First-principles data

Task: estimate the LDA result for CaAg2Ge2 [I4/mmm, tetragonal].
Answer: density of states N(E) averaged over approximately E_F ± 0.2 eV 0.298 states/eV per atom

Task: estimate the r²SCAN result for Ga_In in YScInAl [P4mm, tetragonal] (site fraction 1/8).
Answer: energy of substitution -0.1 eV

Q: What does r²SCAN give for Se_As in In2AlAs2Sb [I-4m2, tetragonal] (site fraction 1/10) (remark: doubtful)?
A: The energy of substitution is 0.1 eV.

Q: What does rVV10 give for a neutral S vacancy (site 1 of 2) in Ge4SSe3 [Pm] (32-atom cell)?
A: The computed max. energy gap near E_F is 0.412 eV and the computed HOMO-LUMO energy gap ΔE_HL is 0.412 eV.
In experiments on GeS0.25Se0.75 (alloy, Pnma), the band gap is 1.27 eV (nanostructure, diffuse reflectance).

Task: estimate the HSE06 result for In_Si in chalcopyrite MgSiAs2 (site fraction 1/16) (remark: doubtful: it includes the strain energy of another functional's geometry).
Answer: energy of substitution 1.0 eV

Task: estimate the r²SCAN result for a (11-20)-oriented surface of Ti2CoNi2Si4 [P3m1, trigonal] (film 3.8 angstroms in thickness).
Answer: mean distance to the closest neighbouring atom 2.262 angstrom, film thickness measured between the outermost atomic centers 2.120 angstrom and shortest interatomic contact 2.189 angstrom

Q: What does SCAN give for Li12Ta3BiO16 [R3m, rhombohedral]?
A: The electron effective mass m* is 1.93 m_0.

Task: estimate the r²SCAN result for Al_B in GdRu3B2 [P6/mmm, hexagonal] (site fraction 1/12).
Answer: density of states N(E) averaged over approximately E_F ± 0.4 eV 0.631 states/eV per atom, spin polarization near the Fermi level 20.91 %, net spin magnetic moment per cell 38.36 μ_B and largest local spin magnetic moment μ_spin 7.205 μ_B